When the Ag2Cu2Al(110) surface [#107] (4.2 Å thick film) is calculated with DFT (PBEsol), the density of states within about 0.2 eV of the Fermi energy is 0.475 states/eV per atom. We ran DFT (r2SCAN) on the Ti3CN2(100) surface [#12] (9.0 Å thick film) and found that its density of states within about 0.2 eV of the Fermi energy is 0.412 states/eV per atom. When the ordered W0.5Mo0.5N(100) surface [#44] (4.3 Å thick film) is calculated with DFT (r2SCAN), the density of states within about 0.2 eV of the Fermi energy is 0.661 states/eV per atom. When an isolated sheet of ordered MoS0.25Te1.75 [#6] (2L) is calculated with PBE+D3(BJ), the density of states within about 0.2 eV of the Fermi energy is 0.327 states/eV per atom. When the ZrGeSi(001) surface [#15] (11.3 Å thick film) is calculated with DFT (PBE), the density of states within about 0.2 eV of the Fermi energy is 0.480 states/eV per atom. When the (111) surface of α′-Ag3In [Pm-3m] (7.2 Å film) is calculated with DFT (PBE), the density of states within about 0.2 eV of the Fermi energy is 0.463 states/eV per atom. When the TiSnAs2Te2(100) surface [#44] (5.5 Å thick film) is calculated with DFT (PBE), the density of states within about 0.2 eV of the Fermi energy is 0.585 states/eV per atom. We ran DFT (PBEsol) on a film with its surfaces parallel to the (110) planes of TaB (thickness ~11 Å, Nb replacing the outermost Ta atoms) and found that its density of states within about 0.2 eV of the Fermi energy is 0.496 states/eV per atom. When the MnBi(10-10) surface [#194] (11.2 Å thick film) is calculated with WC, the density of states within about 0.2 eV of the Fermi energy is 0.483 states/eV per atom, the spin polarisation in the vicinity of the Fermi level is -7.42 % and the highest spin moment of any atom is 3.766 μB. We ran DFT (PBE) on a sheet of WTe2 [Pmn21] (2 layers) and found that its density of states within about 0.2 eV of the Fermi energy is 0.189 states/eV per atom. When W2Ta [#164] is calculated with WC, the density of states within about 0.2 eV of the Fermi energy is 0.448 states/eV per atom and the average band velocity magnitude at EF is 7.149 10⁵ m/s. We ran DFT (PBE) on ZrTiC2 [Pmmn] and found that its density of states within about 0.2 eV of the Fermi energy is 0.149 states/eV per atom. When B1 CrN is calculated with revPBE (remark: not the ground state), the density of states within about 0.2 eV of the Fermi energy is 1.211 states/eV per atom, the average band velocity magnitude at EF is 2.282 10⁵ m/s, the spin polarisation in the vicinity of the Fermi level is 66.38 % and the highest spin moment of any atom is 2.091 μB. Experimentally, it has an ordered moment of 2.4 μB (for Cr, in the orthorhombic phase below the Néel point, by neutron diffraction). When the (010) surface of TiTaAl4 [Amm2] (5.8 Å film) is calculated with DFT-LDA, the density of states within about 0.2 eV of the Fermi energy is 0.616 states/eV per atom. When the (10-11) surface of GeSb2Te4 [R-3m] (3.7 Å film) is calculated with DFT (PBEsol), the density of states within about 0.2 eV of the Fermi energy is 0.507 states/eV per atom. We ran DFT (PBEsol) on the fcc Ni(111) surface (4.1 Å thick film) and found that its density of states within about 0.2 eV of the Fermi energy is 2.000 states/eV per atom, its spin polarisation in the vicinity of the Fermi level is -81.27 % and its highest spin moment of any atom is 0.708 μB.